Cd3Ge3S2Se2Te2 (No. 8) by GGA-PBEsol => mean distance from the Cd site to its 6 nearest neighbours 2.844 Å
TiInSeS (No. 160), at the lattice parameters of ZrInSeS by BEEF-vdW => density of states within about 0.2 eV of the Fermi level 0.901 states/eV per atom, mean Fermi velocity 2.594 10⁵ m/s
PtCuSbS2 (Cmc21) by PET-OMat-S (machine-learned potential) => shear modulus (Hill average) 38.40 GPa, Young's modulus (Hill average) 101.3 GPa, Poisson's ratio (Hill average) 0.318, longitudinal speed of sound in a polycrystal 4.361 km/s, transverse speed of sound in a polycrystal 2.251 km/s, elastic Debye temperature 278.9 K
Ca3SSe2 (No. 71) by revM06 => calculated band gap 4.64 eV
ordered GaTe0.5S0.5 (No. 164), [1-100]–[0001] shear strain: +6.75% by HSEsol => calculated band gap 1.39 eV
Au2In2SnSb (No. 115) by GGA-PBEsol => bulk modulus 75 GPa
Mg2CdHgSe4 (No. 6) by HSE => calculated band gap 1.74 eV
Mg3Hg3Se5Te (P3m1) by LAK (remark: doubtful: it includes the strain energy of another functional's geometry) => formation energy -0.69 eV per atom
CaCO3 (No. 40) by HSE => calculated band gap 6.67 eV
lonsdaleite (C) (No. 194) by r²SCAN => lattice constant a 2.505 Å, lattice constant c 4.172 Å, density 3.518 g/cm³, mean distance to the nearest neighbour 1.538 Å, mean distance from C to its 4 nearest neighbours 1.544 Å; vs experiment: a = 2.518, c = 4.183 Å (polycrystal, XRD Rietveld refinement); C (lonsdaleite, P63/mmc): density 3.51 g/cm³
Sn2Ge2SSe3 (No. 160), ε_[11-20] = +1.5%, uniaxial by MACE-MPA-0 (machine-learned potential) (remark: doubtful: it relaxed to a cell whose proportions differ from the given one's by over 8%) => energy relative to the unstrained cell -2.325 meV/atom, uniaxial stress, positive in tension 0.603 GPa
LaZrGe (No. 129) by OFR2 => density of states within about 0.2 eV of the Fermi level 1.358 states/eV per atom